According to evGW0@r²SCAN, AuGaCl$_4$ (I$\bar{4}$, no. 82) has a computed band gap of 4.53 eV. According to DFT-r2SCAN, Tl$_4$SnSe$_8$ (R3m, no. 160) has a computed band gap of 0.00 eV. At the DFT-HSE06 level, BeHgZn2Te4 (R3m) shows a computed band gap of 1.49 eV. According to HISS, CaFeCl$_5$ (C2/c, no. 15) (remark: not the ground state) has a computed band gap of 2.84 eV. At the DFT-HSE06 level, WOs$_3$P$_6$Sb$_2$ (Cm, no. 8) shows a computed band gap of 0.00 eV. At the DFT-HSE06 level, Sn3SSe5 (Cm) shows a computed band gap of 1.39 eV. Measurements on Sn3SSe5 (alloy, P-3m1) find an optical gap of 1.41 eV (300 K, piezoreflectance). According to PBEsol+DMFT, Cd$_2$InVAs$_4$ (I$\bar{4}$, no. 82) (biaxially strained by +0.75% in the (001) plane) has a computed band gap of 0.00 eV. At the DFT-HSE06 level, ordered AgIn$_{0.5}$Ga$_{0.5}$O$_2$ (P$\bar{3}$1m, no. 162) shows a computed band gap of 1.81 eV. According to HSE12, WRu$_2$Zn (P4/mmm, no. 123) (cell parameters taken from WCo$_2$Zn) has a computed band gap of 0.00 eV. At the AM05 level, YFe2GeP (I4mm) shows a computed band gap of 0.00 eV. At the DFT-HSE06 level, Pt$_2$NiAgAl$_6$ (P3m1, no. 156) shows a computed band gap of 0.00 eV. At the DFT-HSE06 level, Sc$_3$RhPd$_2$Ga$_3$ (P$\bar{6}$2m, no. 189) shows a computed band gap of 0.00 eV. At the DFT-PBEsol level, HgAlInS$_2$Te$_2$ (C2, no. 5) shows a computed band gap of 0.73 eV. At the RS-DDH level, ordered Zr$_{0.5}$Ti$_{0.5}$O$_2$ (P$\bar{4}$2$_1$m, no. 113) shows a computed band gap of 3.88 eV. Measurements on Zr0.5Ti0.5O2 (alloy, Pbcn) find a band gap of 3.65 eV (diffuse reflectance at room temperature). According to OFR2, NiZn$_2$In (P6$_3$/mmc, no. 194) has a computed band gap of 0.00 eV. At the DFT-HSE06 level, Cu2HgSnSSe3 (Cm) (-1.5% uniaxial strain along [001], other dimensions held) shows a computed band gap of 0.48 eV.